Simulation summary

Formula, Space group, System, measured, Functional, Remark, Result
WPtSe₄, #10, -, -, rev-vdW-DF2, -, density of states within about 0.2 eV of the Fermi level 0.515 states/eV per atom
KPb₂PCl₂, #187, -, -, PET-MAD-S 1.6 (machine-learned potential), -, shear modulus (Hill average) 14.12 GPa; Young's modulus (Hill average) 37.01 GPa; elastic constant C11 46.27 GPa; elastic constant C12 26.10 GPa; elastic constant C13 22.10 GPa; elastic constant C33 61.31 GPa
NiClBr, -, nanosheet, -, HSE06, -, largest spin moment on one atom 1.589 μB
rock-salt LiCl, Fm-3m, -, "Poisson's ratio 0.244 (single crystal, 300 K), longitudinal speed of sound 5.17 km/s (rock salt, 300 K, Hill average of single-crystal constants, ultrasonic pulse), transverse speed of sound 3.058 km/s (298 K), Debye temperature 422 K (calorimetric, low-temperature limit)", SCAN, -, Poisson's ratio (Hill average) 0.224; longitudinal speed of sound in a polycrystal 5.790 km/s; transverse speed of sound in a polycrystal 3.453 km/s; elastic Debye temperature 445.2 K
CuGaPCl, R3m, +1.5% uniaxial strain along [0001], -, PBE, without LO-TO splitting, highest zone-center phonon frequency 384 cm⁻¹
Sn₂Pb₃SeTe₄, #8, -, -, MS2, -, calculated band gap 0.18 eV
PTaO₄, #65, -, -, PBE, -, density 6.763 g/cm³; mean distance to the nearest neighbour 2.005 Å; lattice constant a 6.593 Å; lattice constant b 6.752 Å; lattice constant c 3.044 Å; mean distance from the P site to its 6 nearest neighbours 2.011 Å
HfMoN₂, #187, -, -, PBEsol, -, elastic Debye temperature 613.1 K
HZO, #115, "(001)-plane biaxial strain: -3%, cell clamped out of plane", -, PET-OMat-S (machine-learned potential), -, "energy relative to the unstrained cell 39.21 meV/atom; mean in-plane stress, positive in tension -19.54 GPa"
InAlAsP, Pmm2, "+2% uniaxial strain along [100], other dimensions held", -, PBE, -, "energy relative to the unstrained cell 3.520 meV/atom; uniaxial stress, positive in tension 2.257 GPa"
Fe₂GaN₃, #44, -1.2% equibiaxial strain in (100), -, SevenNet-0 (machine-learned potential), -, "energy relative to the unstrained cell 1.164 meV/atom; mean in-plane stress, positive in tension -1.530 GPa"
W4Cr, R-3m, -2% biaxial strain in the (11-20) plane, -, PBE, -, strain normal to the (11-20) plane 1.695 %
GeZr₂O₆, #71, -, -, r²SCAN, -, formation energy -2.74 eV per atom
AlSb, F-43m, -, band gap 1.6 eV, PBEsol+SOC, -, calculated band gap 0.92 eV
ThFe₂, #227, external pressure of 6 GPa, -, LDA, -, density of states within about 0.2 eV of the Fermi level 1.524 states/eV per atom; spin polarisation near the Fermi level -50.62 %; largest spin moment on one atom 1.536 μB
CsRbSnI₆, #216, -, -, PBE, -, shear modulus (Hill average) 3.76 GPa; Young's modulus (Hill average) 9.78 GPa; elastic constant C11 11.43 GPa; elastic constant C12 6.54 GPa; elastic constant C44 5.02 GPa; Poisson's ratio (Hill average) 0.300